DFT-PBEsol run on Ga2AlP2Sb, (11-20)-oriented film, slab thickness of about 8 Å, surface indexed in the ordered cell finished: conduction band minimum below the vacuum level = 4.20 eV
DFT-PBEsol run on Pt3Ni3Sb2 (P-4m2, tetragonal), neutral Pt vacancy (next to 6 Ni, 2 Pt and 4 Sb), cell size N_atoms = 32 finished: DOS within ~0.4 eV of E_F = 0.782 states/eV per atom
HSE06@PBE run on ordered Sn0.5Ge1.5SiN4 (Pm, monoclinic) finished: calculated widest band gap in the vicinity of the Fermi level = 3.593 eV, calculated energy gap between occupied and unoccupied states = 3.593 eV
DFT (r2SCAN) run on ordered Mg0.6Zn0.4O (I4/mmm, tetragonal), substitutional In impurity at the Mg site (site 1 of 2), substituted fraction x = 1/15 finished: a-axis length = 3.009 Å, lattice parameter c = 21.52 Å, average distance from the dopant site to its 6 nearest neighbors = 2.179 Å, change in average atomic volume = 2.803 %
DFT-PBE run on Sn2GeSe6, neutral Sn vacancy in a sheet, cell size N_atoms = 27 (remark: doubtful) finished: ionisation energy = 5.39 eV
PBE0@PBE run on ordered Hf0.75Zr0.25S2 (P-3m1, trigonal) finished: calculated E_g = 2.31 eV
DFT-PBEsol run on Al2O3, (0001)-oriented film, ~13 Å thick, outermost Al replaced by In finished: ionisation energy = 4.48 eV
DFT-PBEsol run on Y3CdGaS7 (P63) finished: electron effective mass = 0.55 m0
DFT-PBE run on (010) PtPdSi2 surface (Pmc2_1, orthorhombic), 12.2-Å-thick slab finished: workfunction = 4.76 eV
DFT (r2SCAN) run on (11-20) rosiaite-type SrSb2O6 surface, 10.7-Å-thick slab finished: ionisation energy = 7.48 eV
r2SCAN+rVV10 run on NbWSe4 (P-3m1), Cr substituting for W, 1 in 6 finished: a-axis length = 3.377 Å, lattice parameter c = 26.02 Å, average distance from the dopant site to its 6 nearest neighbors = 2.475 Å, change in average atomic volume = -0.430 %
DFT (LDA) run on rhombohedral GeSe, 2D form, number of layers: 2 (remark: doubtful) finished: ionisation energy = 5.04 eV [experiment: GeSe (orthorhombic layered, Pnma): ionisation energy = 5.48 eV (XPS)]
DFT-PBEsol run on ordered Cd0.5Zn0.5S0.5Se0.5 (Pmm2, orthorhombic), substitutional N impurity at the S site, substituted fraction x = 1/8 finished: a-axis length = 3.931 Å, lattice parameter b = 4.022 Å, lattice parameter c = 5.766 Å, average distance from the dopant site to its 4 nearest neighbors = 2.055 Å, change in average atomic volume = -3.059 %
DFT (r2SCAN) run on ordered Ga0.2Al0.8As (I-4, tetragonal) finished: calculated minimum direct energy gap = 2.233 eV
SCAN run on YAu4Ag (F-43m), Pd substituting for Au, 1 in 16 finished: DOS within ~0.4 eV of E_F = 0.433 states/eV per atom
PBE+D3(BJ) run on NbWTe4 (Cm, monoclinic), substitutional I impurity at the Te site (site 2 of 4), substituted fraction x = 1/24 finished: a-axis length = 13.54 Å, lattice parameter b = 3.586 Å, lattice parameter c = 6.201 Å, average distance from the dopant site to its 3 nearest neighbors = 2.768 Å, change in average atomic volume = 0.287 %
DFT-PBEsol run on Co2PAs (Pmn21) (remark: without LO-TO splitting) finished: highest optical phonon frequency at Γ = 412 cm⁻¹
DFT-PBE run on (001) fcc Cu surface, 10.9-Å-thick slab finished: workfunction = 4.54 eV [experiment: work function = 4.59 eV (fcc, single crystal, (001) face)]
PET-OMat-S (machine-learned potential) run on (110) ScHfCu2 surface (P4/mmm, tetragonal), 9.0-Å-thick slab finished: specific surface energy = 1.34 J/m²
DFT-PBE run on (11-20) NbSiC2 surface (R3m, rhombohedral), 4.8-Å-thick slab finished: DOS within ~0.2 eV of E_F = 0.264 states/eV per atom
DFT (r2SCAN) run on ordered Si0.5Ge0.5 (P-6m2, hexagonal) finished: average volume per atom = 21.3 Å³ per atom
DFT (r2SCAN) run on Sn3Si3N8 (Pm) finished: average distance between Sn and its 4 nearest neighbours = 2.015 Å
HSE03 run on HfSSe (P-3m1), sheet, 2 layers finished: calculated minimum direct energy gap = 2.159 eV
DFT-PBE run on (101) Ni3Zn2Al surface (P4/mmm, tetragonal), 5.3-Å-thick slab finished: DOS within ~0.2 eV of E_F = 0.535 states/eV per atom